formula; space group; functional; remark; result; measured
cubic palladium copper antimonide (Pd12Cu3Sb4); I-43d; r²SCAN; -; mean atomic volume 16 Å3/atom; -
(10-10) hexagonal Ca-Rh-Ga compound CaRh3Ga2 surface; P6/mmm; r²SCAN; -; workfunction 2.8 eV; -
tetragonal Nb-Al-Bi compound Nb6AlBi; P4/mmm; GGA-PBEsol; -; "density ρ 8.63 g cm⁻³; energy relative to competing phases 49 meV/atom; density of states at the Fermi energy 0.69 per eV per atom"; -
B3ON2F; Cc; r²SCAN+rVV10; no self-trapped carrier was found; self-trapping energy of the hole polaron 0.00 eV; -
tetragonal scandium oxyfluoride; P42/m; HSE; -; calculated bandgap 6.5 eV; -
tetragonal La-Ni-Ga compound LaNiGa; P4/nmm; GGA-PBEsol; -; formation energy from the elements -0.5 eV atom⁻¹; -
orthorhombic Ta-W-Tl-In compound Ta18W12TlIn5; Pmm2; r²SCAN; -; formation energy from the elements 0.0 eV atom⁻¹; -
(001) tetragonal Ti2Si2AsTe surface; P4mm; r²SCAN; -; γ_surf 0.4 J/m²; -
tetragonal niobium nitride; I41md; r²SCAN; -; mean atomic volume 11 Å3/atom; NbN (Fm-3m): volume = 10.57 Å³/atom (diffraction)
Sc3Ag2Zn2; I4mm; r²SCAN; -; mean atomic volume 19 Å3/atom; -
calcite-type cadmium carbonate; -; HSE; -; mean atomic volume 12 Å3/atom; volume = 11.39 Å³/atom (diffraction)
monoclinic actinium beryllium oxide (Ac4Be3O9); P21; HSE; -; "calculated smallest direct gap 5.04 eV; calculated band gap including spin-orbit coupling 4.90 eV"; -